First-principles data

Task: estimate the HSE06@PBE result for Nb substituting for Ta in ferroelectric LiTaO3 (R3c) (1 in 8).
Answer: computed widest gap near the Fermi level 5.532 eV and computed gap between filled and empty levels 5.532 eV
Experiment gives undoped LiTaO3 (R3c) an optical gap of 4.64 eV (single crystal, optical absorption).

Q: What does PBE0 give for rhombohedral Br3Cs2I3Zr (R3m, #160)?
A: The computed widest gap near the Fermi level is 3.728 eV and the computed gap between filled and empty levels is 3.728 eV.

Task: estimate the HSE result for rhombohedral Li2NbO6Ta (R3, #146).
Answer: computed widest gap near the Fermi level 4.995 eV and computed gap between filled and empty levels 4.995 eV

Q: What does PBE+D3(BJ) give for trigonal Ga3InSSe3 (P3m1, #156)?
A: The computed widest gap near the Fermi level is 0.726 eV and the computed gap between filled and empty levels is 0.726 eV.

Task: estimate the RPBE result for the point defect Al_Ga^{0} in tetragonal AlAs3Ga2 (I-4m2, #119) (54-atom supercell).
Answer: computed widest gap near the Fermi level 0.902 eV and computed gap between filled and empty levels 0.902 eV

Q: What does HSE give for trigonal Mg2O3Zn (P-3m1, #164)?
A: The computed widest gap near the Fermi level is 4.940 eV and the computed gap between filled and empty levels is 4.940 eV.

Task: estimate the SCAN result for the point defect Li_i^{0} in rutile tin dioxide (24-atom supercell).
Answer: computed widest gap near the Fermi level 1.191 eV and computed gap between filled and empty levels 0.000 eV
Experiment gives undoped SnO2 (P42/mnm) a band gap of 3.54 eV.

Q: What does HSE give for the point defect As_Se in antifluorite lithium selenide (Fm-3m, #225) (1 in every 16 substituted)?
A: The computed widest gap near the Fermi level is 2.983 eV, the computed gap between filled and empty levels is 0.000 eV, the net spin moment of the cell is 1 μB and the largest spin moment on one atom is 0.327 μB.